Within r2SCAN, the (001) surface of V2TiO5 (space group Cmcm) (4.9 Å film) is found to have a magnetic moment of 0.50 μ_B/atom.
Neutral silver on the tin site (Ag_Sn) in orthorhombic SnAg2SiTe4 (space group Fmm2, No. 42) (32-atom supercell, referenced to the pure elements) was studied in r2SCAN, where its defect formation energy equals 0.26 eV.
Within r2SCAN, the (001) surface of MoNi2 (space group Cmcm) (10.4 Å film) is found to have a WF of 5.00 eV.
A germanium-on-indium substitution (Ge_In) in monoclinic InPtF6 (space group C2/m, No. 12) (sublattice concentration 1/4) was studied in rVV10, where its unit-cell parameter a equals 5.482 Å, its unit cell dimension b equals 8.227 Å, its lattice parameter c equals 5.321 Å, its average bond length at the dopant site (6 nearest neighbors) equals 1.894 Å and its volume change per atom equals -0.793 %.
tetragonal Al5Ni2TaTi2 (space group P4/mbm, No. 127) was studied in EAM (force field) (remark: doubtful: it relaxed to a cell whose proportions differ from the given one's by over 8%), where its mean atomic volume equals 16.1 Å^3/atom.
Within r2SCAN+D3(BJ)-ATM, neutral fluorine in an interstitial position (F_i) in trigonal Sn3Ge12Si (space group P3m1, No. 156) (48-atom supercell, referenced to the pure elements) is found to have a defect formation energy of -2.61 eV.
monoclinic Ag2Pt2ScY (space group Pm, No. 6) was studied in HSE06, where its DOS within ~0.4 eV of E_F equals 0.412 states/eV per atom and its ΔE_mix vs. Cmcm YPtAg and Cmcm ScPtAg equals 19.60 meV per atom.
Within TM, a zinc-on-indium substitution (Zn_In) in trigonal Al4InBAs6 (space group P3m1, No. 156) (sublattice concentration 1/4) (remark: doubtful: the moment doesn't fit the electron count, so bands are partly filled on this k-mesh) is found to have a net spin magnetization integrated over the cell of 0.556 Bohr magnetons and a largest on-site spin moment of 0.056 Bohr magnetons.
A sulfur-on-nitrogen substitution (S_N) (next to 2 C) in monoclinic FeC6N6H8O2 (space group C2/m, No. 12) (sublattice concentration 1/12) was studied in HISS, where its calculated ε(lowest unoccupied) − ε(highest occupied) equals 2.627 eV, its net spin magnetization integrated over the cell equals 9 Bohr magnetons and its largest on-site spin moment equals 3.651 Bohr magnetons.
The (100) surface of U3O8 (space group Cmmm) (3.5 Å film) was studied in HSE06 (remark: doubtful), where its electron affinity χ equals 4.70 eV.
A gold-on-manganese substitution (Au_Mn) in tetragonal MnKF3 (space group I4/mcm, No. 140) (sublattice concentration 1/8) was studied in AM05, where its calculated largest E_g near the Fermi energy equals 1.132 eV and its calculated ε(lowest unoccupied) − ε(highest occupied) equals 0.000 eV.
Within MACE-MPA-0 (machine-learned potential), hexagonal CuSe2 (space group P6_3/mmc, No. 194) is found to have a mean atomic volume of 21.3 Å^3/atom. Experimentally, CuSe2 (Pnnm) has a volume of 20.40 Å³/atom (diffraction).